DFT results

Q: What does rVV10 give for ordered In2Se2.5S0.5 in Cm (uniaxially strained by -2.4% along [010])?
A: The E_strain is 3.715 meV per atom and the stress along the uniaxial loading direction (positive for tension) is -1.905 GPa.

Q: What does hybrid DFT (HSE06) give for Fe3PtNi2 in Cmmm?
A: The mean density of states in a window of roughly ±0.2 eV centred on EF is 0.387 states/eV per atom, the electron spin polarization in an energy window around EF is -52.36 % and the maximum spin magnetic moment on a single atom is 3.425 μ_B.

Q: What does r2SCAN+SOC give for Hf4MoPd in P4/mmm (remark: doubtful: it includes the strain energy of another functional's geometry)?
A: The E_form is -0.22 eV atom⁻¹.

Q: What does PET-OMat-S (machine-learned potential) give for MgMoRu2 in P4/mmm?
A: The second-order elastic constant C44 is 89.06 GPa, the Poisson's ratio (Hill) is 0.271, the longitudinal wave velocity of the polycrystalline aggregate is 5.673 km s⁻¹, the transverse elastic wave velocity in the polycrystal is 3.180 km s⁻¹ and the Debye characteristic temperature from elastic data is 426.8 K.

Task: estimate the DFT (PBEsol) result for MgLaNi2Ge2 in P-3m1.
Answer: B0 104 GPa

Task: estimate the hybrid DFT (HSE06) result for Mo3AlGa2Sb3 in Fmm2.
Answer: mean density of states in a window of roughly ±0.2 eV centred on EF 0.052 states/eV per atom

Q: What does rSCAN give for Ta2NbC3 in Immm?
A: The calculated Eg is 0.00 eV.

Task: estimate the RPA@r2SCAN result for AuSnAs in R3m.
Answer: E_form 0.04 eV atom⁻¹

Q: What does hybrid DFT (HSE06) give for LaNiIn2Si in Imm2 (remark: without LO-TO splitting)?
A: The top zone-centre optical mode is 323 1/cm.

Task: estimate the optB88-vdW result for Pb3HgSe3Te in R3m.
Answer: calculated Eg^dir 0.688 eV

Task: estimate the DFT (PBEsol) result for VGaF3 in Pm-3m (remark: doubtful: two programs disagree under PBEsol).
Answer: highest phonon frequency at q = 0 for the cell used in the calculation 466.4 1/cm

Q: What does DFT (PBEsol) give for ordered Zn0.5Hg0.5Sn0.5Ge0.5P2 in I-4?
A: The E_form is -0.10 eV atom⁻¹.

Q: What does hybrid DFT (HSE06) give for CaIrSn in P4/nmm (at 1.5 GPa)?
A: The atomic volume is 22.6 Å³ per atom.

Q: What does PET-OMat-S (machine-learned potential) give for RbSbTe2 in R-3m?
A: The second-order elastic constant C44 is 15.61 GPa, the Poisson's ratio (Hill) is 0.267, the longitudinal wave velocity of the polycrystalline aggregate is 2.922 km s⁻¹, the transverse elastic wave velocity in the polycrystal is 1.647 km s⁻¹ and the Debye characteristic temperature from elastic data is 161.6 K.

Task: estimate the optPBE-vdW result for rocksaline MgMoN2.
Answer: atomic volume 9.9 Å³ per atom
Measurements on it find a volume of 9.68 Å³/atom (298 K, diffraction).

Task: estimate the DFT (r2SCAN) result for Na2NiBr5 in I4mm (remark: doubtful: it relaxed to a cell whose proportions differ from the given one's by over 8%).
Answer: conduction-band effective mass 1.35 m_e

Task: estimate the DFT (PBEsol) result for Ca2MgTe3 in P-3m1.
Answer: second-order elastic constant C13 29.29 GPa, second-order elastic constant C33 73.09 GPa, second-order elastic constant C44 30.59 GPa, Poisson's ratio (Hill) 0.253, longitudinal wave velocity of the polycrystalline aggregate 4.115 km s⁻¹ and transverse elastic wave velocity in the polycrystal 2.368 km s⁻¹

Task: estimate the hybrid DFT (HSE06) result for Ba2ScO3 in Immm (uniaxially strained by -0.75% along [001]).
Answer: calculated Eg 0.00 eV

Q: What does mBEEF give for ordered HgSe0.5S0.25Te0.25 in Pm?
A: The E_form is -0.18 eV atom⁻¹.

Q: What does hybrid DFT (HSE06) give for Sn3HgPb2S6 in P-31m?
A: The calculated Eg is 0.00 eV.

Q: What does r2SCAN+SOC give for Ag2CdGeSe2Te2 in C2 (remark: doubtful: it includes the strain energy of another functional's geometry)?
A: The E_form is -0.28 eV atom⁻¹.

Task: estimate the DFT (PBEsol) result for WTeO6 in R-3.
Answer: calculated Eg^dir 2.377 eV

Q: What does SevenNet-l3i5 (machine-learned potential) give for Heusler MnCo2Sn?
A: The atomic volume is 13.4 Å³ per atom.
In the lab, MnCo2Sn (Fm-3m) shows a volume of 13.57 Å³/atom (diffraction).

Task: estimate the hybrid DFT (HSE06) result for Y2ScRh3Ni3In3 in Imm2.
Answer: calculated Eg 0.00 eV